Q: What does PET-MAD-S 1.6 (machine-learned potential) give for ordered Ga$_{0.25}$Al$_{0.75}$N (P3m1) (uniaxially strained by -1.2% along [0001])?
A: The energy relative to the unstrained cell is 1.538 meV/atom and the uniaxial stress, positive in tension is -3.862 GPa.

Task: estimate the vdW-DF-C09 result for PtRh$_2$Ru$_3$ (P3m1).
Answer: density of states within about 0.2 eV of the Fermi level 1.142 states/eV per atom

Task: estimate the LDA result for PtTiSi (P-62m).
Answer: formation energy -1.02 eV/atom

Q: What does PET-OMAD-S (machine-learned potential) give for Ga$_2$AgZr (P4/mmm) (+3% (001) biaxial strain)?
A: The volume is 17.5 Å³/atom.

Task: estimate the vdW-DF2 result for ordered Zr$_{0.5}$Ti$_{0.5}$Se$_2$ (P2/m) (ε$_{biax}$ = +3% in the (100) plane, all other strains zero).
Answer: energy relative to the unstrained cell 17.52 meV/atom and mean in-plane stress, positive in tension 3.260 GPa

Q: What does SCAN give for Ti2CS (R3m)?
A: The volume is 12.4 Å³/atom.
Experiment gives Ti2CS (P63/mmc) a volume of 12.49 Å³/atom (diffraction).

Task: estimate the r²SCAN result for Sn$_2$CuAuPd (P3m1).
Answer: volume 18.9 Å³/atom

Q: What does revTPSS give for Au$_2$ScZr (P4mm)?
A: The density of states within about 0.4 eV of the Fermi level is 0.936 states/eV per atom.

Task: estimate the HSE06 result for BaCa4Cd (P4/mmm) (-1.5% biaxial strain in the (001) plane) (remark: doubtful).
Answer: energy relative to the unstrained cell 1.017 meV/atom

Q: What does TM give for PbZrBa$_2$O$_6$ (Fm-3m) (remark: doubtful: the cell and its end members may not have kept one structure)?
A: The energy of mixing from BaZrO3 and BaPbO3 in the Pm-3m structure is -16.01 meV/atom.

Q: What does PBEsol give for RbLi2Bi (R3m)?
A: The lowest optical phonon at the zone centre (negative if imaginary) is 36.84 cm⁻¹.

Q: What does PBEsol give for Cu$_2$POF$_5$ (Imm2) (remark: without LO-TO splitting)?
A: The highest zone-center phonon is 890 cm-1.

Q: What does HSE06 give for ZrCu$_2$Na$_2$Se$_4$ (C2/m) (remark: without LO-TO splitting)?
A: The highest zone-center phonon is 227 cm-1.

Task: estimate the HSE06 result for CoAuS$_2$ (R-3m).
Answer: volume 16.9 Å³/atom

Q: What does r²SCAN give for AgCuLa$_2$Ge$_2$ (P-6m2)?
A: The formation energy is -0.71 eV/atom.

Task: estimate the MACE-MPA-0 (machine-learned potential) result for Sc$_5$C$_3$N (P6$_3$mc) (+3% shear deformation between [0001] and [1-100]).
Answer: lowest optical phonon at the zone centre (negative if imaginary) 59.63 cm⁻¹

Task: estimate the r²SCAN result for monoclinic Mg3SOSe (Cc).
Answer: calculated band gap 2.35 eV

Task: estimate the r²SCAN result for ordered BeZn$_{0.5}$Cd$_{0.5}$Se$_2$ (Pc).
Answer: calculated band gap 2.74 eV

Q: What does Stillinger-Weber (force field) give for ordered Zn$_{0.2}$Cd$_{0.8}$S$_{0.2}$Se$_{0.8}$ (Imm2)?
A: The volume is 26.0 Å³/atom.

Task: estimate the r²SCAN+rVV10 result for PbAg$_2$O$_2$ (C2/c) (+1.2% (010) biaxial strain).
Answer: volume 17.1 Å³/atom
Experiment gives unstrained PbAg2O2 (C2/c) a volume of 17.34 Å³/atom (diffraction).

Q: What does HSE06 give for ordered Ca$_{0.2}$Ba$_{0.8}$Se$_{0.6}$S$_{0.4}$ (Cm) (at the lattice parameters of CaPb$_4$Se$_3$S$_2$)?
A: The calculated smallest direct gap is 2.462 eV.

Task: estimate the LAK result for Sc$_4$CSeS$_2$ (P2/m).
Answer: density of states within about 0.2 eV of the Fermi level 0.315 states/eV per atom

Q: What does PBEsol give for ZnSr$_2$O$_2$Br$_2$ (C2/m)?
A: The lowest optical phonon at the zone centre (negative if imaginary) is 60.48 cm⁻¹, the mean electronic relative permittivity is 3.885 and the long-wavelength refractive index (mean over directions) is 1.971.

Q: What does HSE06 give for Ni$_2$CaSi$_2$N (I4/mmm)?
A: The volume is 13.5 Å³/atom.

Task: estimate the BEEF-vdW result for ScZrRuCo (P4mm).
Answer: density of states within about 0.4 eV of the Fermi level 0.521 states/eV per atom

Task: estimate the r²SCAN0 result for AgCsS (P6$_3$/mmc) (at the lattice parameters of RbAgS).
Answer: calculated band gap 2.74 eV

Task: estimate the r²SCAN result for VTlCs$_2$Se$_4$ (I-42m) (uniaxial ε_[110] = -2.25%, ε$_⊥$ = 0) (remark: without LO-TO splitting).
Answer: highest zone-center phonon 381 cm-1

Task: estimate the HSE06 result for ordered Cd$_{0.25}$Zn$_{0.75}$Te$_{0.75}$S$_{0.25}$ (Amm2).
Answer: calculated band gap 1.67 eV

Q: What does WC give for Cu$_2$Mg$_2$Ba$_3$P$_4$ (P-3m1) (remark: doubtful: the gap is so narrow that the bands may be crossed or inverted)?
A: The calculated smallest direct gap is 0.769 eV.

Task: estimate the PBEsol result for Na$_2$AsH (I4mm).
Answer: volume 21.5 Å³/atom

Task: estimate the PBEsol+SOC result for CuPdCa$_2$N$_2$ (Pmmm).
Answer: density of states within about 0.2 eV of the Fermi level 0.387 states/eV per atom

Task: estimate the HSE06 result for AgLa$_5$ (P4/mmm) (+2% (110) biaxial strain).
Answer: volume 35.8 Å³/atom